Crystal, Symmetry, Case, Method, Remark, Result, measured
NaSnP, No. 186, "(112̄0) surface, 5.8 Å film", LDA, -, CBM depth below vacuum 3.5 eV, -
Ga₂AlAsSb₂, No. 156, "(112̄0) surface, 4.2 Å film", PBE, -, CBM depth below vacuum 3.4 eV, -
anatase TiO2, I41/amd, "V substituting for Ti, under +0.75% of biaxial strain in the (001) plane, 25% V", PBEsol, -, total spin magnetic moment of the cell 0.980 μB; highest spin magnetic moment among all atomic sites 0.842 μB, -
ZrSeTe, No. 156, "neutral selenium on the zirconium site, 27-atom cell, from the pure elements", MACE-MPA-0 (machine-learned potential), doubtful: it includes the strain energy of another functional's geometry, formation energy E_f 3.8 eV, -
BiSb₃Se₂Te₂S₂, No. 8, -, PBE+D3(BJ), -, volume per atom 28 A^3/atom, -
Fe₂CoNi, No. 63, -, PBEsol, -, magnetic moment 1.9 μ_B/atom, -
RuRh5, C2/m, "(100) surface, 22.7 Å film", PBE, doubtful: it includes the strain energy of another functional's geometry, surface energy σ 2.3 J/m², -
CoNiSi₄, No. 166, "neutral cobalt on the silicon site (10-fold site), 24-atom cell", LDA, -, D(E) averaged from about 0.4 eV below to about 0.4 eV above EF 0.372 states/eV per atom; spin polarisation of the electronic states near the Fermi level -3.23 %; total spin magnetic moment of the cell 0.756 μB; highest spin magnetic moment among all atomic sites 0.536 μB, -
WMo₃S₈, No. 25, "neutral missing sulfur atom (site 1 of 4), 24-atom cell", PBE+D3(BJ), -, average outward displacement of the defect's nearest neighbors -0.031 Å; displacement d_max of the most displaced host atom 0.040 Å, -
wurtzite MgSe, No. 186, "(112̄0) surface, 4.2 Å film", PET-OMat-S+D3(BJ) (machine-learned potential), -, surface energy σ 0.5 J/m², -
SiGe, No. 164, "(112̄0) surface, 9.9 Å film, hydrogen-capped", HSE06, -, CBM depth below vacuum 3.2 eV, -
GeBiSbTe₄, No. 160, "freestanding sheet, 1 layer", rVV10, -, cleavage energy Ecl 0.5 J/m², -
MgZnO2, -, "(11-20) film, about 8 Å thick ({110} on the underlying cubic axes), with Sn for the outermost Zn", PBE+D3(BJ), -, CBM depth below vacuum 2.6 eV, -
SnSb₂Te₄, No. 166, "freestanding sheet, 1 layer", HSE06, -, CBM depth below vacuum 4.2 eV, -
Bi₄O₄TeSe, No. 65, -, PBEsol0, -, calculated band gap 1.3 eV, -
Bi₂Te₃, No. 166, "freestanding sheet, 1 layer", PET-OMat-S (machine-learned potential), doubtful: it includes the strain energy of another functional's geometry, formation energy per atom -0.2 eV per atom, -
α-quartz SiO₂, -, -, vdW-DF, -, formation energy per atom -2.7 eV per atom, "formation enthalpy = -910.6 kJ/mol (298.15 K, CODATA key value)"
NbW₂CrP₂, No. 99, "neutral tungsten on the niobium site, 24-atom cell", r²SCAN, -, D(E) averaged from about 0.4 eV below to about 0.4 eV above EF 0.495 states/eV per atom, -
InGaS₂, No. 186, "freestanding sheet, 1 layer", HSE06@PBE, doubtful, ionization potential 7.1 eV, -
Cu₂FeSSe₂, No. 156, "neutral missing copper atom (next to 3 S), 36-atom cell, from the pure elements", PBEsol, -, formation energy E_f 0.9 eV, -
InGaAs₂, No. 31, "(100) surface, 6.2 Å film", PBE, -, CBM depth below vacuum 4.4 eV, -
TiSe, No. 62, "(100) surface, 6.4 Å film", PBE, -, work function 4.5 eV, -
Y2ScInN4, I-4m2, "(100) surface, 12.0 Å film", MACE-MPA-0 (machine-learned potential), -, surface energy σ 0.9 J/m², -
Al₂GaN₃, No. 139, "sulfur incorporated on the nitrogen sublattice (next to 2 Al and 4 Ga), 1 in 15", LDA, doubtful: it includes the strain energy of another functional's geometry, substitution energy E_sub 3.9 eV, -